Crystal & Symmetry & Method & Average volume per atom [Å³ per atom] & experiment \\
\hline
BiAu2SbTe2 & Cc & r²SCAN+rVV10 & 27.8 & - \\
CuScTe2 & P3m1 & r²SCAN+rVV10 & 25.6 & - \\
Ca₅Ge₄Te₉ & No. 164 & r²SCANh & 30.1 & - \\
PdHg & No. 194 & r²SCAN & 18.2 & PdHg (P4/mmm): volume = 16.91 Å³/atom (diffraction) \\
Al₄As₂S₃ & No. 1 & r²SCAN+rVV10 & 22.3 & - \\
WO₃ (tungsten trioxide) & No. 3 & r²SCAN & 14.3 & WO3 (P21/c): volume = 13.24 Å³/atom (diffraction) \\
Nb2SiTe4 & P21/c & r²SCAN+rVV10 & 26.1 & - \\
Pa₂Si₂O₉ & No. 59 & r²SCAN & 15.0 & - \\
Mg₃In₃As₃Se₂S & No. 25 & HSE & 26.9 & - \\
K3CuO2 & P42/mnm & r²SCAN+U & 20.9 & - \\
SnBi2Sb2 & P-3m1 & r²SCAN & 31.7 & - \\
Rb₃NaEr₂(IO₃)F₉ & No. 160 & r²SCAN & 17.7 & - \\
chalcopyrite TlAgS₂ & - & r²SCANh & 25.6 & - \\
LiBe₂InTe₄ & No. 121 & HSE & 27.0 & - \\
CdGa₄As₄S & No. 160 & r²SCAN & 23.2 & - \\
RaAu & No. 221 & r²SCAN & 34.5 & - \\
α-Zr₅Si₄ & - & r²SCAN & 18.5 & - \\
MgHfAuB₃ & No. 164 & r²SCAN & 11.9 & - \\
LaMgAsO & No. 129 & r²SCAN & 20.4 & - \\
LiSi₃As₃ & No. 36 & r²SCAN+rVV10 & 22.2 & - \\
K₂HgTiO₄ & No. 62 & HSE06+D3 & 16.4 & - \\
RuOs₂Al₂Ge₃ & No. 118 & r²SCAN & 14.8 & - \\
MgIn2SnO6 & Ibca & HSE & 12.3 & - \\
Y2Zr2O7 & Fd-3m & HSE & 13.0 & - \\